First-principles data

With PBEsol, we obtain for Ta2Nb3 (space group R-3m) a calculated density of 12.11 g/cc, an average nearest-neighbour interatomic distance of 2.803 Å, an a of 4.635 Å, a c of 14.16 Å and an avg. NN distance at the Nb site (8 neighbors) of 2.827 Å.
Calculations on Cs1 I2 K1 (space group P4/mmm) with PBEsol yield a calculated density of 3.498 g/cc, an average nearest-neighbour interatomic distance of 3.696 Å, an average bond length from K to its 6 closest atoms of 3.697 Å and an average bond length from Cs to its 6 closest atoms of 3.697 Å.
With PBEsol, we obtain for As1 K1 Zn1 (space group P6_3/mmc) a calculated density of 3.844 g/cc, an average nearest-neighbour interatomic distance of 2.786 Å, an a of 4.197 Å and an avg. NN distance at the As site (3 neighbors) of 2.423 Å. Experiment gives As1 K1 Zn1 (P63/mmc) a = 4.23, c = 10.234 Å (diffraction).
Calculations on rock-salt BaTe (space group Fm-3m) (-0.75% uniaxial strain along [001]) with PBEsol yield a calculated density of 5.289 g/cc, an average nearest-neighbour interatomic distance of 3.445 Å, a smallest first-neighbour distance of barium of 3.445 Å, a maximum first-shell bond length around barium of 3.474 Å and an avg. transverse strain εT of 0.077 %. Experimentally, unstrained BaTe (Fm-3m) has a density of 5.13 g/cm³ (298 K).
Calculations on gallium(III) phosphide (GaP) with PBEsol yield a calculated density of 4.167 g/cc, an average nearest-neighbour interatomic distance of 2.353 Å, an a of 5.435 Å and an avg. NN distance at the Ga site (4 neighbors) of 2.353 Å. As measured, it has a density of 4.13 g/cm³ (zincblende, 300 K) and a = 5.45 Å (zincblende, table headed low temperature).
Calculations on TaRuCN (space group P3m1) with PBEsol yield a calculated density of 12.20 g/cc, an average nearest-neighbour interatomic distance of 2.076 Å, an a of 2.932 Å, a c of 5.634 Å and an avg. NN distance at the Ru site (6 neighbors) of 2.211 Å.
Calculations on L12 TiPd3 (space group Pm-3m) (-1.6% uniaxial strain along [001]) with PBEsol yield a calculated density of 10.59 g/cc, an average nearest-neighbour interatomic distance of 2.721 Å, a smallest first-neighbour distance of titanium of 2.721 Å, a maximum first-shell bond length around titanium of 2.750 Å and an avg. transverse strain εT of 0.583 %.
With PBEsol, we obtain for Cl1 Cs4 F3 (space group Pm-3m) a calculated density of 4.144 g/cc, an average nearest-neighbour interatomic distance of 3.150 Å, an a of 6.300 Å, an average bond length from F to its 6 closest atoms of 3.150 Å and an average bond length from Cl to its 6 closest atoms of 3.150 Å.
With PBEsol, we obtain for Ba1 Mg1 S2 (space group P4/mmm) a calculated density of 3.605 g/cc, an average nearest-neighbour interatomic distance of 2.952 Å, an average bond length from Mg to its 6 closest atoms of 2.962 Å and an average bond length from Ba to its 6 closest atoms of 2.962 Å.
Calculations on Al3 Cu1 Ir1 (space group P3m1) with PBEsol yield a calculated density of 7.373 g/cc, an average nearest-neighbour interatomic distance of 2.477 Å, an a of 4.173 Å, a c of 5.029 Å and an avg. NN distance at the Ir site (11 neighbors) of 2.618 Å.
With PBEsol, we obtain for D022 TaNi3 a calculated density of 12.45 g/cc, an average nearest-neighbour interatomic distance of 2.536 Å, an a of 3.587 Å, a c of 7.402 Å and an avg. NN distance at the Ni site (12 neighbors) of 2.563 Å. When it is measured, a = 3.627, c = 7.455 Å (diffraction).
With PBEsol, we obtain for CsCl-type YZn a calculated density of 5.875 g/cc, an average nearest-neighbour interatomic distance of 3.048 Å, an a of 3.520 Å and an avg. NN distance at the Zn site (8 neighbors) of 3.048 Å. Measurements on it find a = 3.558 Å (β' (ordered beta-brass type), single crystal, 4.2 K, X-ray diffraction).
Calculations on Mo1 N1 Ti1 (space group R3m) with PBEsol yield a calculated density of 7.316 g/cc, an average nearest-neighbour interatomic distance of 2.066 Å, an a of 2.963 Å, a c of 14.14 Å and an avg. NN distance at the Ti site (3 neighbors) of 2.052 Å.
With PBEsol, we obtain for HfNbC2 (space group P4/mmm) a calculated density of 10.60 g/cc, an average nearest-neighbour interatomic distance of 2.254 Å, an a of 3.204 Å, a c of 4.508 Å and an avg. NN distance at the Nb site (6 neighbors) of 2.261 Å.
With PBEsol, we obtain for hcp zinc (space group P6_3/mmc) a calculated density of 7.665 g/cc, an a of 2.621 Å and a c of 4.763 Å. Experimentally, it has a density of 7.14 g/cm³ (hcp, 293 K) and a = 2.66 Å (hex).
Calculations on LiAgIn2Te4 (space group I-4) with PBEsol yield a calculated density of 5.432 g/cc, an average nearest-neighbour interatomic distance of 2.745 Å, an a of 6.422 Å, a c of 12.67 Å, an average bond length from Ag to its 4 closest atoms of 2.749 Å and an average bond length from Li to its 4 closest atoms of 2.722 Å.
With PBEsol, we obtain for rock-salt scandium monoselenide (-0.75% uniaxial strain along [110]) a calculated density of 5.255 g/cc, an average nearest-neighbour interatomic distance of 2.694 Å, a smallest first-neighbour distance of selenium of 2.694 Å, a maximum first-shell bond length around selenium of 2.698 Å and an avg. transverse strain εT of 0.261 %.
Calculations on N2 Nb1 Ru1 (space group P-3m1) with PBEsol yield a calculated density of 8.927 g/cc, an average nearest-neighbour interatomic distance of 2.105 Å, an a of 3.027 Å, a c of 10.41 Å and an avg. NN distance at the Ru site (6 neighbors) of 2.196 Å.
Calculations on Ge1 Si1 V1 (space group P4/nmm) with PBEsol yield a calculated density of 6.265 g/cc, an average nearest-neighbour interatomic distance of 2.576 Å, an a of 3.172 Å, a c of 7.990 Å and an avg. NN distance at the V site (10 neighbors) of 2.612 Å.
Calculations on NiPtCu2 (space group I4/mmm) with PBEsol yield a calculated density of 13.08 g/cc, an average nearest-neighbour interatomic distance of 2.568 Å, an a of 3.632 Å, a c of 7.330 Å and an avg. NN distance at the Pt site (12 neighbors) of 2.576 Å.
With PBEsol, we obtain for zinc-blende beryllium sulphide (+0.5% uniaxial strain along [110]) a calculated density of 2.404 g/cc, an average nearest-neighbour interatomic distance of 2.094 Å, a smallest first-neighbour distance of beryllium of 2.094 Å, a maximum first-shell bond length around beryllium of 2.098 Å and an avg. transverse strain εT of -0.105 %. Experiment gives unstrained BeS (ZnS type, F-43m) a density of 2.36 g/cm³.
With PBEsol, we obtain for niobium monocarbide (NbC) (space group P-6m2) a calculated density of 7.675 g/cc, an average nearest-neighbour interatomic distance of 2.258 Å, an a of 3.029 Å, a c of 2.856 Å and an avg. NN distance at the Nb site (6 neighbors) of 2.258 Å. Measurements on NbC (cubic, Fm-3m) find a density of 7.82 g/cm³ (298 K).
With PBEsol, we obtain for rock-salt rubidium fluoride a calculated density of 3.930 g/cc, an average nearest-neighbour interatomic distance of 2.805 Å, an a of 5.610 Å and an avg. NN distance at the Rb site (6 neighbors) of 2.805 Å. In experiments on RbF (Fm-3m), the density is 3.844 g/cm³ (NaCl structure, 298 K, X-ray density, X-ray diffraction) and a = 5.64 Å (298 K).
Calculations on zinc-blende cadmium sulphide (+4.5% biaxial strain in the (001) plane) with PBEsol yield a calculated density of 4.765 g/cc, an average nearest-neighbour interatomic distance of 2.546 Å, a smallest first-neighbour distance of cadmium of 2.546 Å, a maximum first-shell bond length around cadmium of 2.546 Å and an out-of-plane strain normal to (001) of -7.072 %. In experiments on unstrained CdS (cubic, F-43m), the density is 4.82 g/cm³.